First-principles data

Crystal & Symmetry & System & Functional & Remark & Result & observed \\
\hline
SrSn$_3$O$_4$ & P$\bar{6}$2c, hexagonal & - & r²SCAN & - & enthalpy of formation -1.8 eV atom⁻¹ & - \\
Tl$_2$SbF$_5$ & Cmcm, orthorhombic & - & HSE06 & - & calculated E$_g$^dir 4.54 eV & - \\
TeSe & P1 & - & r2SCAN+rVV10 & - & calculated energy gap 0.6 eV & Se0.5Te0.5 (alloy, P3121): optical gap = 0.75 eV (approximate, nominal composition, optical absorption) \\
Mn$_2$TlAsTe & Cmcm, orthorhombic & - & r²SCAN & - & volume 26 Å^3/atom & - \\
double perovskite La$_2$ZnRhO$_6$ & - & - & r²SCAN & - & volume 12 Å^3/atom & volume = 12.50 Å³/atom (diffraction) \\
Sr$_4$Ir$_5$Sn$_3$ & Amm2, orthorhombic & no spin & r²SCAN & - & volume 22 Å^3/atom & - \\
Sm$_4$Fe$_3$GeO$_{12}$ & P1, triclinic & - & HSE06 & 4f levels left out & calculated energy gap 1.9 eV & - \\
K$_2$NaMnF$_6$ & I4/mmm, tetragonal & - & constrained RPA (on PBEsol's bands without spin) & - & Hubbard parameter U of the frontier d bands in the constrained random-phase approximation 6.7 eV; on-site exchange interaction J of the frontier d bands in the constrained random-phase approximation 0.51 eV; frontier d-band interaction-to-bandwidth ratio U/W (cRPA) 4.90; energy needed to transfer an electron from one ion to another, normalized by its orbitals' broadening from hopping 43.69 & - \\
YCuTe$_2$ & P3m1, trigonal & - & r2SCANh & - & enthalpy of formation -1.1 eV atom⁻¹ & - \\
TiTa$_2$NbS$_2$ & P4mm, tetragonal & - & r2SCAN+rVV10 & - & mass density 9.31 g/cm3; energy above the lowest-energy combination of other phases 39 meV atom⁻¹; E$_{coh}$ per atom 6.68 eV atom⁻¹; electronic density of states at the Fermi level N(E$_F$) 0.39 per eV per atom & - \\
MoMn$_2$B$_4$ & Immm, orthorhombic & - & r²SCAN & - & largest site-resolved magnetic moment 2.21 Bohr magnetons; spontaneous magnetization 0.83 T; magnitude of the spin polarization at the Fermi level 23 %; energetic preference for ferromagnetism over the lowest-lying alternative ordering 13 meV per magnetic atom & - \\
Li2CoTcO4 & Cm & - & r2SCAN+U & - & mass density 5.24 g/cm3; energy above the lowest-energy combination of other phases 19 meV atom⁻¹ & - \\
Ca$_2$In & Pnma, orthorhombic & - & r²SCAN & - & compression modulus 30 GPa & - \\
TcI$_2$Cl$_2$ & P2/c, monoclinic & - & r²SCAN & - & enthalpy of formation -0.6 eV atom⁻¹ & - \\
CsRbTe & Pnma, orthorhombic & - & r2SCAN+rVV10 & - & enthalpy of formation -1.2 eV atom⁻¹ & - \\
Cs2HfI6 & Fm-3m & - & GGA-PBE & - & volume 48 Å^3/atom & volume = 43.46 Å³/atom (diffraction) \\
NaAcSe$_2$ & P$\bar{3}$m1, trigonal & - & HSE06 & - & calculated E$_g$^dir 3.38 eV & - \\
Ra$_2$CdAs$_2$ & Ibam, orthorhombic & - & r2SCAN+rVV10 & - & net magnetic moment μ 0.0 μB per atom & - \\
SrBi2F8 & C2/m & - & r²SCAN & - & net magnetic moment μ 0.0 μB per atom & - \\
Cs$_2$PdAs$_2$ & Cmcm, orthorhombic & - & an optimally tuned hybrid (PBE-based, with a spin-orbit correction) & - & calculated E$_g$^dir − E$_g$ (optimally tuned hybrid) 0.39 eV & - \\
iodic anhydride & P2$_1$/c, monoclinic & - & r2SCAN+rVV10 & - & mass density 5.29 g/cm3; energy above the lowest-energy combination of other phases -59 meV atom⁻¹; E$_{coh}$ per atom 2.74 eV atom⁻¹ & density = 4.98 g/cm³ (298 K) \\
Ba$_2$(CN$_2$)Cl$_2$ & Cmce, orthorhombic & - & GGA-PBE & - & enthalpy of formation -1.5 eV atom⁻¹ & - \\
Lu$_2$HfO$_5$ & C2/c, monoclinic & - & HSE06 & - & calculated E$_g$^dir 6.31 eV & - \\
Mg$_4$Ni$_2$SiO$_8$ & I4/mmm, tetragonal & - & r2SCAN+U & - & maximum altermagnetic spin splitting 0.63 eV; mean altermagnetic spin-splitting energy ⟨ΔE⟩ 0.077 eV; energy of the lowest non-altermagnetic order relative to the lowest altermagnetic order 26.4 meV per magnetic atom & - \\
barium nickel vanadate & R$\bar{3}$, rhombohedral & - & r2SCAN+rVV10 & - & compression modulus 85 GPa & - \\
Na$_3$GdF$_6$ & P2$_1$/m, monoclinic & - & r2SCAN+rVV10 & - & mass density 4.45 g/cm3; energy above the lowest-energy combination of other phases 63 meV atom⁻¹; E$_{coh}$ per atom 4.83 eV atom⁻¹ & - \\
Ac$_5$SbSe$_4$ & I4/mmm, tetragonal & element: F & r2SCAN+rVV10 & - & absolute value of the volume change per inserted fluorine atom 5.1 Å³ & - \\
MnSbF$_8$ & P$\bar{1}$, triclinic & - & r²SCAN & - & mass density 4.06 g/cm3; energy above the lowest-energy combination of other phases 30 meV atom⁻¹; E$_{coh}$ per atom 3.83 eV atom⁻¹ & - \\
Pr$_2$BC & C2/m, monoclinic & - & r2SCAN+rVV10 & - & enthalpy of formation -0.4 eV atom⁻¹ & - \\
KTlTe & P6$_3$/mmc, hexagonal & - & HSE06 & - & calculated E$_g$^dir 1.93 eV & - \\
Tl3As2Cl9 & P-1 & no spin & r2SCAN+rVV10 & - & enthalpy of formation -1.0 eV atom⁻¹ & - \\
CsCoCl$_4$ & I4$_1$/a, tetragonal & - & r2SCANh & - & electronic band gap (r2SCANh hybrid meta-GGA) 1.86 eV; ΔE$_g$ (smallest vertical gap minus band gap, r²SCANh) 0.03 eV & - \\